First-principles data

Compound, Space group, System, experiment, Method, Calculated smallest direct gap [eV]
t-zirconium oxide, -, -, "ZrO2 (tetragonal, P42/nmc): smallest direct gap 5.87 eV (film, nanostructure, 5 nm layers in Al2O3 nanolaminate, Al2O3 absorption subtracted, optical transmission and reflection)", DFT-PBEsol, 4.154
As1 K1 Sn1, "P6₃mc, hexagonal", "(10-10) face, d_slab = 7.1 Å", -, DFT-HSE06, 1.088
hafnium germanate, "I-4m2, tetragonal", "(100) face, d_slab = 7.7 Å", -, HSE06@PBE, 4.611
Cu1 Li1 O2, "C2/m, monoclinic", "(100) face, d_slab = 5.0 Å", -, HSEsol, 2.718
cubic cadmium(II) sulfide, "F-43m, cubic", -, band gap 2.4 eV (sphalerite), WC, 1.153
Si2N2O, Cmc21, "(010) surface, 11.0 Å film", -, HSE06@PBE, 4.763
Se1 Te1 W1, "P-3m1, trigonal", "two-dimensional crystal, layer count 2", -, GLLB-SC, 1.749
ordered CdS₀.₅Se₀.₅, "R3m, rhombohedral", "(11-20) face, d_slab = 8.6 Å", -, DFT-HSE06, 2.421
Mo1 Se3 Te1 W1, "Pmc2₁, orthorhombic", "two-dimensional crystal, layer count 2", -, HSE06@PBE, 1.506
aluminium nitride, -, -, "band gap 6.2 eV (2H, direct)", PBE0@PBE, 6.181
ordered Sc₀.₅In₀.₅N, "P4/mmm, tetragonal", "(110) face, d_slab = 9.1 Å", -, PBE0, 2.285
Bi2 Ge1 Te4, "R-3m, rhombohedral", "two-dimensional crystal, layer count 2", bulk Bi2 Ge1 Te4 (R-3m): band gap 0.2 eV (0 K), DFT-PBEsol, 0.599
aluminium arsenide, "Pa-3, cubic", "(001) face, d_slab = 7.0 Å", "bulk AlAs (F-43m): smallest direct gap 3.1 eV (0 K, at zone centre)", HSE06@PBE, 2.737
germanium(IV) selenide, "Fdd2, orthorhombic", "(010) face, d_slab = 9.7 Å", bulk GeSe2 (P21/c): band gap 2.5 eV (crystalline), PBE0@PBE, 3.119
ordered W₀.₂₅Mo₀.₇₅S₂, "Pm, monoclinic", "two-dimensional crystal, layer count 2", -, HSE06@PBE, 2.073
ordered Ge₀.₅Si₀.₅O₂, "Cmmm, orthorhombic", "(010) face, d_slab = 12.3 Å", -, PBE+D3(BJ), 2.384
ordered Cd₀.₅Zn₀.₅Se, "Cm, monoclinic", "(010) face, d_slab = 8.3 Å", "bulk Cd0.5Zn0.5Se (alloy, F-43m): band gap 2.1 eV (experimental value quoted from Adachi's 2009 compilation)", PBE0@PBE, 3.344
cesium hexaiodozirconate, "Fm-3m, cubic", -, -, TPSS, 1.904
anatase hafnium dioxide, -, "(100) face, d_slab = 6.0 Å", "bulk HfO2 (monoclinic, P21/c): smallest direct gap 5.61 eV (powder, 300 K, diffuse reflectance)", PBE0@PBE, 6.792
Al1 As1 In1 Sb1, "R3m, rhombohedral", "(11-20) face, d_slab = 3.9 Å", -, DFT-PBE, 1.318
ordered Mg₀.₆Zn₀.₄O, "C2/m, monoclinic", -, -, DFT-PBE, 3.087
wurtzite GaP, P63mc, "(11-20) surface, 3.9 Å film", "GaP (wurtzite, P63mc): band gap 2.13 eV (nanostructure, 4 K)", HSE06@PBE, 2.801
plumbous oxide, "Pmn2₁, orthorhombic", -, "PbO (P4/nmm): smallest direct gap 2.84 eV (300 K, optical absorption)", rev-vdW-DF2, 1.812
La3 Lu1 O6, "Cm, monoclinic", "(010) face, d_slab = 3.8 Å", -, DFT-HSE06, 4.015